Computed values

formula & symmetry & system & method & energy above the Pourbaix hull at pH = 7 and E = 1.23 V [eV/atom] & atomic fraction lost to dissolution or gas evolution at pH 7 and 1.23 V (excluding O and H) [%] & volume of oxygen-bearing solid decomposition products relative to the original volume at 1.23 V and pH 7 \\
\hline
strontium copper oxide (SrCu$_{2}$O$_{2}$) & I4$_{1}$/amd, No. 141 & pH: 7 & a Pourbaix diagram (r2SCAN, with tabulated energies of ions and oxides) & 0.60 & 33 & 0.6 \\